{"compound": "Cu18Sc17TiO36", "space_group": "P-3m1", "method": "r2SCANh", "computed VBM–CBM gap [eV]": 1.97}
{"compound": "AuIn₂PSe₂", "space_group": "I-4m2, tetragonal", "method": "r2SCAN+rVV10", "computed VBM–CBM gap [eV]": 0.00}
{"compound": "YBiSe3", "space_group": "Pnma", "method": "HSE06+D3", "computed VBM–CBM gap [eV]": 1.64}
{"compound": "Ba₂Cu₂ThS₅", "space_group": "C2/m, monoclinic", "method": "HSE06", "computed VBM–CBM gap [eV]": 1.66, "lab value": "band gap 1.86 eV (single crystal, single-crystal optical measurement)"}
{"compound": "Ag₂MoBr₆", "space_group": "R-3, rhombohedral", "method": "HSE06", "computed VBM–CBM gap [eV]": 0.31}
{"compound": "CaAl₂S₄", "space_group": "Imma, orthorhombic", "method": "DD-RSH-CAM", "computed VBM–CBM gap [eV]": 2.49, "lab value": "CaAl2S4 (Fddd): optical gap 4.83 eV (at 13 K, by optical absorption, on a single crystal)"}
{"compound": "UV₂Al₂₀", "space_group": "Fd-3m, cubic", "method": "r2SCAN", "computed VBM–CBM gap [eV]": 0.00}
{"compound": "OsSi₄P₄", "space_group": "P1, triclinic", "method": "HSE06", "computed VBM–CBM gap [eV]": 2.10}